DFT results

MoRu8 (I4/mmm, No. 139)
functional: PBEsol
volume per atom: 13.6 Å3/atom

scheelite-type ScVO4 (I41/a), -0.5% biaxial strain in the (001) plane
functional: HSE06
volume per atom: 10.4 Å3/atom
observed: unstrained ScVO4 (I41/amd): volume 11.79 Å³/atom (296 K, diffraction)

gamma-nickel(II) orthosilicate, (001) biaxial strain, ε = +2%
functional: MACE-MPA-0 (machine-learned potential)
volume per atom: 9.9 Å3/atom
observed: unstrained Ni2SiO4 (Fd-3m): volume 9.30 Å³/atom (293 K, diffraction)

W3Mo4 (Fmm2, No. 42), under 4 GPa
functional: EAM (force field)
volume per atom: 15.6 Å3/atom